## BaGaAlTe4 in P4/nbm
DFT-PBEsol results
remark: without LO-TO splitting
maximum zone-center phonon frequency (no LO-TO splitting): 324 cm^-1

## hexagonal tungsten disilicide in P6<sub>4</sub>22, same cell size and shape as MnSi<sub>2</sub>
SevenNet-0 (machine-learned potential) results
remark: without LO-TO splitting
maximum zone-center phonon frequency (no LO-TO splitting): 458 cm^-1
expt.: WSi2 (I4/mmm): highest zone-centre phonon 450 cm⁻¹ (film, Raman scattering)